Simulation summary

Experiment gives CsI (Pm-3m) a volume of 47.62 Å³/atom (diffraction). According to MS2, cubic CsI has a volume of 49.4 Å³/atom. According to GGA-PBE, VMoCo2Si2 (P-4m2) has a volume of 13.7 Å³/atom. Measurements on CaHBr (P4/nmm) find a volume of 19.62 Å³/atom (diffraction). At the DFT-LDA level, PbFCl-type CaHBr shows a volume of 17.6 Å³/atom. Measurements on CuAl (C2/m) find a volume of 14.03 Å³/atom (diffraction). At the EAM (force field) level, CuAl (P4/mmm) (remark: doubtful: it relaxed to a cell whose proportions differ from the given one's by over 8%) shows a volume of 12.6 Å³/atom.